First-principles data

r2SCAN+D3(BJ) gives rhombohedral SbI3 (space group R-3) (+2% biaxial strain in the (0001) plane) a computed lowest direct bandgap of 2.177 eV. In experiments on unstrained SbI3 (R-3), the band gap is 2.3 eV. DFT-PBE predicts that monoclinic HfZrTi2O8 (space group Cm) ([010]–[100] shear strain: +2.25%) has a computed lowest direct bandgap of 2.961 eV. GFN1-xTB (tight binding) predicts that monoclinic GeSi9 (space group Cm) (P = 1.5 GPa) has a computed lowest direct bandgap of 0.758 eV. PBE0@PBE predicts that monoclinic In2GaAlAs3P (space group Cm) has a computed lowest direct bandgap of 1.873 eV. HSEsol predicts that an ultrathin sheet of Ga2Sb2S3Te3 has a computed lowest direct bandgap of 1.140 eV. GW (G0W0 from PBE) gives 3R-tungsten disulfide (space group R3m) a computed lowest direct bandgap of 2.405 eV. When it is measured, the smallest direct gap is 2.06 eV (3R, 77 K, A exciton transition energy, exciton binding not added). GW (G0W0 from PBEsol) predicts that rhombohedral AlGaO3 (space group R3c) has a computed lowest direct bandgap of 6.615 eV. In experiments on AlGaO3 (alloy, R-3c), the band gap is 6.45 eV (film, XPS energy-loss onset). hybrid DFT (HSE06) predicts that tetragonal PbTiO2Se (space group P4/mmm) (fixed PbTiO2S cell) has a computed lowest direct bandgap of 0.353 eV. B3LYP predicts that tetragonal magnesium titanate (MgTiO3) (space group P4mm) has a computed lowest direct bandgap of 5.218 eV. When MgTiO3 (R-3) is measured, the band gap is 3.7 eV (298 K). DFT (LDA) gives trigonal Ge2Sb2S5 (space group P-3m1) a computed lowest direct bandgap of 0.317 eV. DFT-PBEsol predicts that zinc blende germanium carbide (+3% (001) biaxial strain, out-of-plane dimension fixed) has a computed lowest direct bandgap of 2.699 eV. HSE06@PBE predicts that rhombohedral InGa3B4O12 (space group R32) ((0001) in-plane biaxial strain of -2.4%) has a computed lowest direct bandgap of 4.592 eV. DFT-PBE gives willemite-II Si3N4 (space group I-43d) (-1.2% uniaxial strain along [111]) a computed lowest direct bandgap of 4.117 eV. In the lab, unstrained Si3N4 (γ, spinel, Fd-3m) shows a band gap of 5.05 eV. vdW-DF2 predicts that monoclinic GaAl2BN4 (space group Pm) has a computed lowest direct bandgap of 3.917 eV. HSE06@PBE gives ZnPtF6 (space group R-3) (+1% uniaxial strain along [11-20], other dimensions held) a computed lowest direct bandgap of 4.308 eV. GFN1-xTB (tight binding) gives zinc blende SiGe (+3.6% (110) biaxial strain, out-of-plane dimension fixed) a computed lowest direct bandgap of 1.560 eV. SCAN predicts that YScSi2O7 (space group C2) has a computed lowest direct bandgap of 5.364 eV. HSE06@PBE gives B1 silver chloride (+1.5% [110] uniaxial strain) a computed lowest direct bandgap of 4.658 eV. As measured, unstrained AgCl (Fm-3m) has a smallest direct gap of 5.15 eV. DFT-PBEsol predicts that CuPt-ordered GaAlAs2 (space group R3m) (+2.4% uniaxial strain along [0001]) has a computed lowest direct bandgap of 0.706 eV. HSEsol gives LaScO3 (space group P3m1) a computed lowest direct bandgap of 5.344 eV. Measurements on LaScO3 (Pnma) find a band gap of 6.0 eV (onset of optical conductivity). DFT-PBE gives CaSO4 (space group Pmn21) a computed lowest direct bandgap of 5.995 eV. rSCAN gives Cd5SSe4 (space group R3m) (+3% biaxial strain in the (001) plane) a computed lowest direct bandgap of 0.869 eV. DFT-PBE gives orthorhombic TiSi2O6 (space group C222) (-2% [100] uniaxial strain) a computed lowest direct bandgap of 4.225 eV. GW (G0W0 from PBE) predicts that tetragonal Cd2SeS (space group P-4m2) has a computed lowest direct bandgap of 1.440 eV.